1. CuMnHf4 (P4/mmm), uniaxially strained by -1% along [100]: PET-OMat-S (machine-learned potential) volume 18.2 Å^3/atom
2. CuCo3NbTa (R3m): LDA enthalpy of formation -0.15 eV/atom
3. CaScSn6 (P4/mmm): vdW-DF-C09 (remark: doubtful: it includes the strain energy of another functional's geometry) enthalpy of formation -0.44 eV/atom
4. C18H12N4 (P-1), +3% biaxial strain in (001), no Poisson relaxation: DD-r2SCANH calculated smallest valence-to-conduction band gap at the same k-point 3.441 eV
5. Sr2NbN3 (C2/c): PBEsol volume 17.3 Å^3/atom
6. Ir2MgN6 (Cmmm): PBEsol volume 11.2 Å^3/atom
7. Cd6S5Te (C2): vdW-DF-cx (remark: doubtful: it includes the strain energy of another functional's geometry) enthalpy of formation -0.59 eV/atom
8. Rh3Co3Ti2 (R-3m): PBEsol density of electronic states g(E) within roughly 0.2 eV on either side of the Fermi level 1.199 states/eV per atom
9. Hf3SSeTe4 (P3m1), (0001) in-plane biaxial strain of -0.8%: HSE06+D3(BJ) density of electronic states g(E) within roughly 0.2 eV on either side of the Fermi level 0.102 states/eV per atom
10. WSi (P4/nmm): rVV10 enthalpy of formation -0.15 eV/atom
11. C8H28F10N4O2Ti2 (P21/c), 2.5 GPa: MACE-MPA-0 (machine-learned potential) (remark: not the ground state) volume 8.5 Å^3/atom; vs measured: C8H28F10N4O2Ti2 (P21/c) at ambient pressure: volume 8.26 Å³/atom (293 K, diffraction)
12. Re7V2 (P-3m1), (0001) in-plane biaxial strain of -1.6%: r2SCAN volume 14.1 Å^3/atom